Computed values

InMgCsBr2Cl4 in C2 | DFT-r2SCAN | average nearest-neighbor distance at the 6-coordinate Mg site: 2.572 Å
rutile-type IrO2 | DFT-HSE06 | average volume per atom: 10.4 Å³ per atom [experiment: volume = 10.68 Å³/atom (diffraction)]
Ti2ZrB6 in R-3m | PET-OMat-S (machine-learned potential) | C44: 240.2 GPa | Poisson's ratio (Voigt–Reuss–Hill average): 0.132 | polycrystalline longitudinal sound velocity: 10.32 km/s | S-wave velocity of the polycrystalline material: 6.721 km/s | Θ_D (elastic): 1047 K
B4CO4 in I-4, at 2.5 GPa | DFT-r2SCAN | average volume per atom: 6.6 Å³ per atom
InTaO4 in I41md | PET-OMAD-S (machine-learned potential) | lattice thermal conductivity (κ_xx + κ_yy + κ_zz)/3 at 300 K: 9.691 W/m-K | lattice contribution to the thermal conductivity normal to the c axis at 300 K: 8.460 W/m-K | lattice contribution to the c-axis thermal conductivity at 300 K: 12.15 W/m-K | directionally averaged lattice thermal conductivity at 300 K without isotope scattering: 9.697 W/m-K
ZnZr2N in R-3m | DFT-PBEsol | C13: 89.48 GPa | C33: 196.1 GPa | C44: 59.18 GPa | Poisson's ratio (Voigt–Reuss–Hill average): 0.310 | polycrystalline longitudinal sound velocity: 5.557 km/s | S-wave velocity of the polycrystalline material: 2.918 km/s
AuCl in I41/amd, +1.5% biaxial strain in the (001) plane | optB88-vdW | calculated direct band gap: 1.805 eV
SrSb3 in C2/m | vdW-DF2 | average volume per atom: 37.9 Å³ per atom
Hg3Cd2S3Se2 in Imm2 | DFT-PBEsol | formation enthalpy: -0.36 eV atom⁻¹
L10 CuAu in P4/mmm, +2% [100] uniaxial strain, lateral dimensions fixed | DFT-r2SCAN (remark: without LO-TO splitting) | highest-frequency Γ mode without LO–TO splitting: 181 1/cm
InCu2 in Fd-3m | DFT-r2SCAN | cell parameter a: 7.056 Å | calculated density: 9.148 g/cm^3 | average distance from each atom to its closest neighbor: 2.638 Å | minimum pair distance r_min around Cu sites: 2.495 Å
Sn2CuBa in R-3m | MACE-MPA-0 (machine-learned potential) | bulk modulus B: 36 GPa